Compound, Space group, System, Method, Heat of formation [eV/atom], measured
CaScSb, P4/nmm, -, r2SCAN+rVV10, -0.97, -
double perovskite Ca₂FeWO₆, -, -, r2SCANh, -2.69, -
Sr2(CN2)F2, Cmce, -, r2SCAN+rVV10, -2.41, -
C14 CeOs₂, P6₃/mmc, -, r²SCAN, -0.24, -
Zn15RhO16, Cm, -, r²SCAN, -1.51, -
HfWRe, Imma, -, r²SCAN, -0.32, -
SrNb₆O₁₆, Amm2, -, r²SCAN, -2.97, -
Rh₂GaGe₂, P3̄m1, -, r²SCAN, -0.44, -
Ru₂Ir, Cmcm, -, r²SCAN, -0.05, -
Ni₄GeSi₃, P2₁/m, -, r²SCAN, -0.41, -
MgZn3O4, Cm, -, r²SCAN, -1.95, -
RaSr₃Ti₄O₁₂, I4mm, -, r2SCAN+rVV10, -3.47, -
Be₂Si₂AsP₃, C2, -, r²SCAN, -0.41, -
TlAuO₂, R3̄m, -, r²SCAN, -0.49, -
Li₂SnSe₃, Cc, -, r2SCAN+rVV10, -0.95, -
Sc16NiCu32Ga15, Im-3m, no spin, r²SCAN, -0.38, -
Ni₄Pt₅, I4/mmm, -, r2SCAN+rVV10, -0.12, -
indium orthotantalate, C2/c, -, r²SCAN, -2.55, -
matlockite-type lead bromofluoride, -, -, HSE06+D3, -1.74, -
Ca₅LaGeSbN₂, Pmmm, -, r²SCAN, -1.18, -
cadmium tellurate, P2/c, -, HSE, -1.02, -
Pb₇AlTi₈O₂₄, Cm, -, B3LYP, -2.60, -
AgAlSiSe₄, I4̄, -, r²SCAN, -0.64, -
Ta2CrRu, Fm-3m, -, r²SCAN, -0.27, -
Mg₃MoO₆, R3, -, r2SCANh, -2.63, -
lanarkite (dilead oxide sulfate), -, -, r²SCAN, -1.52, "formation enthalpy = -1182 kJ/mol, or -1.531 eV/atom (lanarkite, 298 K)"
Ba₂OSe, P4/nmm, -, r2SCAN+rVV10, -2.58, -
SrCa2Ti2O7, Cmc21, -, HSE, -3.22, -
InZr₃N₂, P6₃/mmc, -, r2SCAN+rVV10, -1.50, -
beta-germanium(IV) selenide, P2₁/c, -, r2SCAN+rVV10, -0.29, formation enthalpy = -102 kJ/mol (by combustion calorimetry in fluorine)
SrPr₂O₄, Pnma, -, r²SCAN, -3.38, -
lithium cobalt(II) phosphate, Cc, -, r2SCAN+U, -2.28, -